Simulation summary

InMnAgTe3 [Cm] / r²SCAN / ΔE_f: -0.4 eV atom⁻¹
BiCu2Y5 [I4/mcm], (102) facet / r²SCAN / workfunction: 3.2 eV
Zn3CdO4 [P3m1] / r²SCANh / calculated direct gap E_g^dir: 1.41 eV / calculated fundamental gap including spin–orbit effects: 1.40 eV / volumetric mass density: 6.07 g/cm3 / signed distance to the hull of all other phases (positive above): 57 meV/atom [experimental value: Zn3CdO4 (alloy, P63mc): band gap = 2.46 eV (film, near-band-edge luminescence)]
Ga4Se3S [P6_3mc] / HSE / calculated bandgap energy: 2.0 eV